Computed values

crystal  space group  case  functional  result  lab value
TiRu3O8  P2/m  -  PBEsol  theoretical band gap 0.00 eV  -
Mg3HgS4  P3m1  -  PBEsol  hole mass (harmonic mean over directions) 0.435 m_e  -
Ta5NbN6  #189  -  rSCAN  density of states within about 0.4 eV of the Fermi level 0.098 states/eV per atom  -
Al3GaO6  #148  +2% biaxial strain in the (0001) plane  PBEsol  theoretical band gap 4.36 eV  Al3GaO6 (alloy, R-3c): band gap 7.88 eV (film, XPS energy-loss onset)
CLYC (Cs2LiYCl6)  -  +2% uniaxial strain along [110], other dimensions held  PBEsol  energy relative to the unstrained cell 1.308 meV/atom; uniaxial stress, positive in tension 0.728 GPa  -
tetragonal BaTiO3  P4mm  +0.5% biaxial strain in the (100) plane  r2SCAN+SOC  theoretical band gap 2.22 eV  unstrained BaTiO3 (tetragonal, P4mm): band gap 3.2 eV (approximate)
Ge4SSe2Te  Pm  -  PW91  hole mass (harmonic mean over directions) 0.531 m_e  -
GaB2N2P  #156  on the lattice of AlB2N2P  PBEsol  elastic Debye temperature 867.2 K  -
LaCrTeO6  #163  -  PBEsol  largest spin moment on one atom 2.688 μB  -
cubic perovskite CsCdF3  #221  -1% biaxial strain in the (001) plane  PBEsol  energy relative to the unstrained cell 1.824 meV/atom; mean in-plane stress, positive in tension -1.333 GPa  -
InAlO3  R3m  -  PBE  energy of formation -2.26 eV per atom  -
Ge3Sn  P3m1  -  MACE-MPA-0 (machine-learned potential)  energy of formation 0.04 eV per atom  -